Cu₆AlBi [Pmm2, #25]; r2SCAN; volume per atom 14.0 Å³ per atom
3C-SiC [F-43m], +1% uniaxial strain along [110]; GFN1-xTB (tight binding); volume per atom 11.3 Å³ per atom; vs experiment: unstrained SiC (F-43m): volume 10.35 Å³/atom (diffraction)
MnFe2Ga [I4/mmm], +1.5% biaxial strain in the (001) plane; MACE-MPA-0 (machine-learned potential); volume per atom 12.0 Å³ per atom
cubic strontium stannate [Pm-3m, #221]; r2SCAN; volume per atom 13.5 Å³ per atom; vs experiment: SrSnO3 (Pnma): volume 13.13 Å³/atom (diffraction)
NaAlMnO₄ [P6₂22, #180]; PBE+U; volume per atom 15.6 Å³ per atom
ordered W₀.₅Mo₀.₅Se₁.₅Te₀.₅ [P3m1, #156]; rev-vdW-DF2; volume per atom 21.7 Å³ per atom
La3YO6 [P3m1], +1% biaxial strain in the (0001) plane; PBE; volume per atom 16.1 Å³ per atom
Na2CO3 [C2/m]; PBEsol+D3(BJ); volume per atom 10.9 Å³ per atom; vs experiment: volume 11.52 Å³/atom (diffraction)
HfTi3 [P4/mmm]; PBE; volume per atom 18.7 Å³ per atom
NbSi₄C₅ [P3m1, #156]; MACE-MPA-0 (machine-learned potential); volume per atom 11.4 Å³ per atom
Sr₂SO [P4/mmm, #123]; PBE; volume per atom 23.3 Å³ per atom
ScAl₂N₃ [P3m1, #156]; LAK; volume per atom 11.9 Å³ per atom
AgAl [Cmmm, #65]; PBE; volume per atom 17.3 Å³ per atom; vs experiment: AgAl (R-3m): volume 17.18 Å³/atom (diffraction)
MgScGaO₄ [Imma, #74]; LDA; volume per atom 11.0 Å³ per atom
ordered Sn₀.₂₅Ge₀.₅Si₀.₂₅O₂ [Imm2, #44]; PBEsol; volume per atom 9.7 Å³ per atom
FeCoNi [I4mm]; PBEsol; volume per atom 10.7 Å³ per atom
ZrNbN₂ [Imma, #74], -0.5% uniaxial deformation along [100]; r2SCAN; volume per atom 11.3 Å³ per atom
In₃Sb [Pmm2, #25]; MACE-MPA-0 (machine-learned potential); volume per atom 27.8 Å³ per atom
Ag₅NiSn₂ [Pmm2, #25], pressure: 9 GPa; vdW-DF2; volume per atom 18.8 Å³ per atom
Li₂SrSnS₄ [I-42m, #121], pressure: 3 GPa; optB88-vdW; volume per atom 21.1 Å³ per atom; vs experiment: Li2SrSnS4 (I-42m) at ambient pressure: volume 21.94 Å³/atom (296 K, diffraction)
AuO2F6 [P-1], +4.5% biaxial strain in the (001) plane; rev-vdW-DF2; volume per atom 13.2 Å³ per atom; vs experiment: unstrained AuO2F6 (P-1): volume 13.27 Å³/atom (diffraction)
simple cubic bismuth; r2SCAN; volume per atom 34.5 Å³ per atom; vs experiment: Bi (R-3m): volume 35.07 Å³/atom (78 K, diffraction)
cubic perovskite SrNbO3 [Pm-3m]; PBE; volume per atom 13.3 Å³ per atom; vs experiment: SrNbO3 (Pnma): volume 13.07 Å³/atom (diffraction)
Y2Ga3AlN6 [Cm]; AM05; volume per atom 13.0 Å³ per atom